Task: estimate the r²SCAN result for Co3Fe2Er in No. 191.
Answer: atomic volume 14 Å³ per atom

Q: What does r2SCAN+rVV10 give for CsMgBr3 (cesium magnesium tribromide) in No. 194?
A: The atomic volume is 32 Å³ per atom.

Q: What does r2SCAN+U give for GaFeMnO4 in No. 74?
A: The atomic volume is 11 Å³ per atom.

Q: What does r²SCAN give for CsCl-type iron monoaluminide (spin polarization neglected)?
A: The atomic volume is 11 Å³ per atom.
Experiment gives FeAl (Pm-3m) a volume of 12.32 Å³/atom (diffraction).